Q: What does DFT (PBE) give for Ni4PbP10 in R3m?
A: The volume per atom is 17.1 Å3/atom.

Task: estimate the PET-OMat-S (machine-learned potential) result for Hf<sub>4</sub>Nb<sub>3</sub> in Imm2, no. 44.
Answer: volume per atom 20.7 Å3/atom

Task: estimate the DFT (LDA) result for Ge<sub>2</sub>SeTe in P4/mmm, no. 123 (P = 1 GPa).
Answer: volume per atom 23.0 Å3/atom

Task: estimate the DFT (PBE) result for SnSi6C4Ge3 in R3m.
Answer: volume per atom 14.8 Å3/atom

Task: estimate the PET-OMAD-S (machine-learned potential) result for Pb<sub>2</sub>ZrSnO<sub>6</sub> in P4/mmm, no. 123 (P = 4 GPa).
Answer: volume per atom 13.5 Å3/atom

Task: estimate the DFT (PBEsol) result for Nb<sub>3</sub>CB<sub>2</sub> in Amm2, no. 38.
Answer: volume per atom 11.9 Å3/atom

Task: estimate the PET-MAD-S 1.6+D3(BJ) (machine-learned potential) result for SnZrO<sub>3</sub> in R3m, no. 160 (biaxial ε<sub>∥</sub> = -1%, (0001) plane).
Answer: volume per atom 14.4 Å3/atom

Task: estimate the DFT (PBEsol) result for Al2PAs in R3m (+1.2% biaxial strain in the (0001) plane).
Answer: volume per atom 22.0 Å3/atom

Q: What does MACE-MPA-0 (machine-learned potential) give for Sn<sub>2</sub>Ge<sub>3</sub>SiN<sub>8</sub> in C2/m, no. 12 (-0.8% [100] uniaxial strain)?
A: The volume per atom is 10.9 Å3/atom.

Q: What does MACE-MPA-0 (machine-learned potential) give for NiCu<sub>2</sub> in I4/mmm, no. 139?
A: The volume per atom is 11.6 Å3/atom.

Q: What does MACE-MPA-0 (machine-learned potential) give for cubic potassium hexachlorotellurate?
A: The volume per atom is 31.5 Å3/atom.
Experimentally, it has a volume of 28.96 Å³/atom (diffraction).

Task: estimate the DFT (PBE) result for PdPtTe<sub>2</sub> in Pmmm, no. 47 (+1.5% [001] uniaxial strain).
Answer: volume per atom 28.1 Å3/atom

Q: What does MACE-MPA-0+D3(BJ) (machine-learned potential) give for α-ZrNI in Pmmn?
A: The volume per atom is 23.8 Å3/atom.

Q: What does DFT (PBEsol) give for HfWO<sub>5</sub> in Pmc2<sub>1</sub>, no. 26?
A: The volume per atom is 16.9 Å3/atom.

Task: estimate the DFT (PBE) result for CdZnSn<sub>2</sub>O<sub>6</sub> in R3, no. 146.
Answer: volume per atom 12.7 Å3/atom

Q: What does DFT (r2SCAN) give for cobalt in Im-3m, no. 229?
A: The volume per atom is 11.0 Å3/atom.
In experiments on Co (Fm-3m), the volume is 11.17 Å³/atom (diffraction).